First-principles data

K2TaNbO6 (space group R3m), -1.5% biaxial strain in the (0001) plane | DFT-HSE06 | calculated band-gap energy 3.54 eV; vs experiment: unstrained KTa0.5Nb0.5O3 (alloy): band gap = 3.6 eV
Cd1 N2 Si1 (space group R3m, #160), -1% biaxial strain parallel to (0001) | DFT (LDA) | calculated band-gap energy 0.00 eV
Ge3SiO8 (space group C2/m), -0.8% uniaxial strain along [001] | HSE06@PBE | calculated band-gap energy 4.32 eV
magnesium silicon nitride (space group R3m, #160) | HSE06@PBE | calculated band-gap energy 2.85 eV; vs experiment: MgSiN2 (wurtzite-type superstructure, orthorhombic, Pna21): band gap = 5.6 eV (powder, X-ray absorption and emission spectroscopy)